Computed values

PBE predicts that orthorhombic lithium aluminum disulfide (LiAlS₂) (space group Pna2₁) has a heat of formation of -1.30 eV/atom.

r²SCAN predicts that tetragonal RhPdCd₂H₂ (space group P4/mmm) has a theoretical E_gap of 0.00 eV.

r²SCAN gives orthorhombic Rb₂Ni₃Se₄ (space group Fddd) a theoretical E_gap of 0.74 eV.

r²SCAN predicts that cubic rubidium lead fluoride (RbPbF₃) (space group P2₁3) has a calculated density of 5.19 g/cc, an energy relative to competing phases of 49 meV per atom and an E_coh of 3.89 eV/atom.

HSE06 predicts that BaYCuTe3 (space group Cmcm) has a theoretical smallest valence-to-conduction band separation at the same k-point of 1.52 eV, a calculated density of 5.91 g/cc and an energy relative to competing phases of -39 meV per atom.

r²SCAN predicts that tetragonal barium triselenide (BaSe₃) (space group P4̄2₁m) has a shear elastic modulus of 20 GPa and a Young's modulus of 51 GPa.

PBE gives tetragonal LiNdSb₂ (space group P4/nmm) (species: N2) an energy released on N₂ uptake of 0.17 eV per molecule and a N₂ mass uptake (step 1) of 3.5 %.

PBE predicts that cubic LaAg₂Sn (space group Fm3̄m) has a shear elastic modulus of 17 GPa and a Young's modulus of 47 GPa.

DD-r²SCANH with spin-orbit coupling gives triclinic Na₅Au(CO₃)₃ (space group P1̄) a theoretical E_gap of 4.00 eV.

r²SCAN predicts that rhombohedral Li₃SrOsN₃ (space group R3̄) has a calculated density of 5.81 g/cc, an energy relative to competing phases of 20 meV per atom and an E_coh of 4.17 eV/atom.

r²SCAN gives cubic GdIr (space group Pm3̄m) a net spin moment of 3.44 μB per atom.

G0W0 with the Bethe-Salpeter equation (from r²SCAN) predicts that α-lithium gallate (remark: estimated for the indirect exciton, with the direct one at 6.65 eV) has a theoretical optical bandgap at the G0W0/BSE level of 6.43 eV. When LiGaO2 (Pna21) is measured, the optical gap is 5.6 eV (at an unstated temperature, on a sample made by ion exchange).

r²SCAN predicts that rhombohedral Sn₂PI (space group R3̄m) has a calculated density of 5.56 g/cc, an energy relative to competing phases of 125 meV per atom, an E_coh of 2.90 eV/atom and a Fermi-level density of states of 0.10 per eV per atom.

r²SCAN+rVV10 predicts that trigonal rubidium hexafluoroplatinate(IV) (Rb₂PtF₆) (space group P3̄m1) has an incompressibility of 36 GPa.

r²SCAN gives monoclinic TeSe₃O₈ (space group Pm) a net spin moment of 0.00 μB per atom.

r²SCAN gives orthorhombic Ca₃B₂N₄ (space group Immm) (no spin) a heat of formation of -1.27 eV/atom. In experiments on Ca3B2N4 (phase not stated), the formation enthalpy is -1062.1 kJ/mol (298 K, oxide melt solution calorimetry).

r²SCAN+U+rVV10 gives orthorhombic VMoCl₆ (space group Fdd2) a largest atomic magnetic moment of 2.15 Bohr magnetons, a saturation magnetisation μ_0M_s of 0.31 T and a min(E_non-FM) − EFM of 0.8 meV per magnetic atom.

HSE06 gives monoclinic CdV₂O₂Cl₄ (space group P2₁/c) a theoretical E_gap of 3.07 eV.

r²SCAN predicts that cubic ScHfOs₂ (space group Fm3̄m) has a heat of formation of -0.61 eV/atom.

r²SCAN gives rhombohedral lithium indium oxide (LiInO₂) (space group R3̄m) a net spin moment of 0.00 μB per atom.

r²SCAN gives Ag2TaNbS4 (space group P-6m2) a net spin moment of 0.00 μB per atom.

r²SCAN gives Pd2Ta4O13 (space group P-1) (remark: the magnetic order is undecided) a net spin moment of 0.02 μB per atom.

r²SCAN predicts that monoclinic Rb₇CuF₉ (space group C2/m) has a largest atomic magnetic moment of 0.70 Bohr magnetons, a saturation magnetisation μ_0M_s of 0.00 T and a min(E_non-FM) − EFM of -89 meV per magnetic atom.

r²SCAN gives ZrTaNi (space group Pnma) a net spin moment of 0.00 μB per atom.